DFT results

As$_{2}$LaO$_{2}$YZn$_{2}$ (space group P4mm, #99), superlattice period 1 + 1 by r²SCAN -> V/N 18 Å³ per atom
Pt$_{2}$Si$_{4}$TiZr (space group C2/m, #12), superlattice period 2 + 2 by r²SCAN+SOC -> V/N 16 Å³ per atom
Co$_{2}$HfSi$_{2}$ (space group I4/mmm, #139) by BEEF-vdW -> V/N 13 Å³ per atom
L12 Ir$_{3}$Ti by HSE -> V/N 14 Å³ per atom; vs measured: volume = 14.36 Å³/atom (diffraction)
Ga2GeTe (space group R-3m) by PET-OMat-S (machine-learned potential) -> V/N 23 Å³ per atom
Ag$_{5}$Pt (space group P4/mmm, #123) by GGA-PBEsol -> V/N 16 Å³ per atom
Mg$_{2}$N$_{3}$P (space group Cmc2$_{1}$, #36) by r²SCAN -> V/N 11 Å³ per atom; vs measured: volume = 10.87 Å³/atom (diffraction)
rocksalt BrK by PET-OMat-S (machine-learned potential) -> V/N 38 Å³ per atom; vs measured: volume = 35.69 Å³/atom (diffraction)